Calculated properties

Within r2SCAN+SOC, an Ag substitutional on Au (AgAu) in Au$_2$ZnGa$_2$ (P6$_3$/mmc) (1/12 substitution) is found to have a density of states N(E) averaged over approximately E$_F$ ± 0.4 eV of 0.339 states/eV per atom.
Within rev-vdW-DF2, a neutral In vacancy (VIn) (site 1 of 2) in ordered In$_{0.75}$Al$_{0.25}$As (I-42m) (40-atom cell, μ$_i$ = μ$_i$(pure element)) (remark: doubtful: it includes the strain energy of another functional's geometry) is found to have an energy of formation of 3.10 eV.
La$_2$AuAl$_7$ (P4mm) was studied in PBEsol, where its density of states N(E) averaged over approximately E$_F$ ± 0.4 eV equals 0.403 states/eV per atom.
A neutral K vacancy (VK) (3-fold site) in KSbO3-type potassium bismuthate (calculated in a cell of 60 atoms) was studied in optB88-vdW (remark: doubtful: the moment doesn't fit the electron count, so bands are partly filled on this k-mesh), where its calculated widest gap in the density of states around E$_F$ equals 0.381 eV and its calculated occupied-unoccupied gap equals 0.000 eV. Measurements on undoped KBiO3 (phase not stated) find a band gap of 2.04 eV.
Within r2SCAN+rVV10, PdNi$_2$Sn$_4$ (001) (C2/m) (15.2 Å thick film) is found to have a specific surface energy of 1.28 J/m².
A Ge substitutional on Si (GeSi) in CaLaGaSi (Amm2) (1/7 substitution) was studied in r2SCAN+rVV10, where its density of states N(E) averaged over approximately E$_F$ ± 0.4 eV equals 0.455 states/eV per atom.
Bi$_2$Se$_3$O$_{10}$ (C2/c) was studied in r2SCAN, where its a equals 16.00 Å, its lattice constant b equals 7.569 Å, its unit-cell edge length c equals 8.091 Å and its β (conventional cell) equals 113.0 degrees. Measurements on it find b = 7.438 Å (single crystal, 173 K, single-crystal X-ray diffraction, on the paper's own axes).
The (100) surface of BaRh2GaAs (I4mm) (6.3 Å film) was studied in HSE06, where its work function equals 3.73 eV.
MgCu$_2$Se$_2$ (11-20) (R-3m) (11.7 Å thick film) was studied in HSE06, where its valence band maximum below the vacuum level equals 5.52 eV.
Within HISS, TiCoNi$_2$Al$_2$ (010) (Cmmm) (6.2 Å thick film) is found to have a work function of 5.18 eV.
RbTmO$_2$ (11-20) (R-3m) (3.4 Å thick film) was studied in PBEsol, where its density of states N(E) averaged over approximately E$_F$ ± 0.2 eV equals 1.518 states/eV per atom, its spin polarization around the Fermi energy equals -100 % and its maximum site-projected spin moment equals 1.772 Bohr magnetons.
Co substituting for Al in Mg3GaAlN4 (Cc) (1 in 4) was studied in HSE06, where its a equals 10.07 Å, its lattice constant b equals 7.163 Å, its unit-cell edge length c equals 5.539 Å, its average nearest-neighbor distance at the 4-coordinate dopant site equals 1.976 Å and its relative change in mean atomic volume equals 0.703 %.